Calculated properties

- ZnVO3 (Cmcm, #63): DFT (PBEsol) highest spin moment of any atom 0.755 μ_B
- SrVZnF6 (P312), (11-20) surface, 8.1 Å film: DFT (PBEsol) highest spin moment of any atom 2.353 μ_B
- BaCoSeSO8 (Cm, #8): B3PW91 highest spin moment of any atom 2.732 μ_B, median energy of optical excitations 14.34 eV
- LiSr2Fe2N3 (C2/c, #15): r2SCAN meta-GGA highest spin moment of any atom 2.555 μ_B
- D019 Co3Pt (P63/mmc, #194), (0001) facet, thickness t = 8.2 Å: TASK highest spin moment of any atom 2.122 μ_B
- rhombohedral BiFeO3 (R3c): BEEF-vdW highest spin moment of any atom 3.706 μ_B [measured: ordered moment = 3.75 μB (R3c, for Fe)]
- KHoS2 (R-3m, #166), (11-20) facet, thickness t = 8.0 Å: DFT (PBEsol) (remark: not the ground state) highest spin moment of any atom 3.793 μ_B
- 3R-silver gallate, Cr_Ga defect, 25% Cr substitution: r2SCAN meta-GGA (remark: doubtful: two programs disagree under PBEsol) highest spin moment of any atom 2.876 μ_B
- AgMnBr3 (C2/m, #12): MS0 highest spin moment of any atom 4.524 μ_B
- NiPtO3 (R-3, #148), (11-20) facet, thickness t = 7.7 Å: HSE06 hybrid DFT (remark: not the ground state) highest spin moment of any atom 1.719 μ_B
- Ba6Ni2S7O (C2, #5): HSE06 hybrid DFT highest spin moment of any atom 1.301 μ_B
- 2H-CuAlO2 (P63/mmc), Ta substituting for Cu, 25% Ta: r2SCAN+rVV10 (remark: doubtful: differences from other cells or methods may come from unequal k-meshes, smearings or other settings) highest spin moment of any atom 0.151 μ_B
- potassium chromium disulfide (KCrS2) (P-3m1, #164), (11-20) facet, thickness t = 5.4 Å: r2SCAN meta-GGA highest spin moment of any atom 3.182 μ_B
- Ca5VO6 (C2/m, #12): DFT (PBEsol) (remark: not the ground state) highest spin moment of any atom 2.244 μ_B
- quadruple perovskite YMn3Al4O12: PBEsol+SOC (remark: not the ground state) highest spin moment of any atom 3.656 μ_B, largest single-atom μ_orb (magnitude) 0.023 μ_B
- BaRhSbO6 (P312, #149): Hartree-Fock highest spin moment of any atom 1.530 μ_B
- gadolinium disulfide (GdS2) (P21/c, #14), (001) facet, thickness t = 15.5 Å: HSE06 hybrid DFT highest spin moment of any atom 7.014 μ_B
- inverse perovskite Sm3InN: HSE06 hybrid DFT highest spin moment of any atom 5.110 μ_B
- Ba2LaRuO6 (R-3): optPBE-vdW (remark: not the ground state) highest spin moment of any atom 1.966 μ_B [measured: Ba2LaRuO6 (P-1): ordered moment = 1.96 μB (powder, for Ru, neutron diffraction)]
- tavorite FeSO4F (C2/c, #15): TPSS (remark: not the ground state) highest spin moment of any atom 4.134 μ_B [measured: ordered moment = 4.32 μB (for Fe, 2 K, neutron powder diffraction)]
- GdP5 (P21/m, #11), (001) facet, thickness t = 5.2 Å: PBEsol+SOC highest spin moment of any atom 6.622 μ_B, largest single-atom μ_orb (magnitude) 0.140 μ_B
- VMo2NbSe8 (P-6m2, #187), As_Se defect (site 4 of 4), 1 in every 24 substituted: rVV10 highest spin moment of any atom 0.938 μ_B
- zinc-blende indium monoarsenide, Mn_In defect, 6.25% Mn substitution: r2SCAN+rVV10 highest spin moment of any atom 4.108 μ_B
- cerous bromide (CeBr3) (P63/m, #176): r2SCAN meta-GGA (remark: doubtful: the cell isn't fully relaxed) highest spin moment of any atom 1.007 μ_B